Simulation summary

Zr3Ni3PdAs4 (Pm) was studied in r2SCAN, where its formation energy equals -0.87 eV atom⁻¹.
Within r2SCAN+rVV10, monoclinic Hg3TeS2 (Cc, #9) is found to have a density of states at the Fermi level of 0.005 per eV per atom.
Within r2SCAN shifted to the HSE06 gap, Li2Ta4O11 (R-3c) is found to have a RI at 589 nm (polarization ⊥ c) of 2.11 and a refractive index at 589 nm for light polarized along c of 2.18.
Within r2SCAN+rVV10, rhombohedral Cu3GaTe4 (R3m, #160) is found to have a ρ × λ (worst axis) of 31.5 ×10⁻¹⁶ Ω m².
Within r2SCAN, tetragonal Sc5Pd4Ag (P4/mmm, #123) is found to have a PDOS(EF) of scandium 3d orbitals per eV per atom of Sc of 0.76, a PDOS(EF) of palladium 4d orbitals per eV per atom of Pd of 0.21 and a PDOS(EF) of silver 4d orbitals per eV per atom of Ag of 0.063.
trigonal Cs3Tl2NpCl9 (P-3m1, #164) was studied in r2SCAN+U, where its 5f orbital population per Np atom (occupied states) equals 3.8, its band center ε_5f − E_VBM of occupied Np states equals -2.06 eV, its 3p orbital population per Cl atom (occupied states) equals 5.5 and its band center ε_3p − E_VBM of occupied Cl states equals -2.67 eV.
In the lab, LiGaO2 (Pna21) shows a band gap of 5.6 eV (powder, optical band gap). beta-LiGaO2 was studied in r2SCAN, where its r2SCAN band gap before spin-orbit correction equals 3.97 eV.
rhombohedral FrSbO3 (R-3, #148) was studied in r2SCAN+rVV10, where its Vzz(O) equals 8.59 ×10²¹ V/m², its asymmetry parameter η of the O EFG tensor equals 0.84, its O quadrupolar coupling constant CQ (absolute value) equals 5.32 MHz and its position of the highest-frequency peak in the oxygen NQR spectrum equals 1.44 MHz.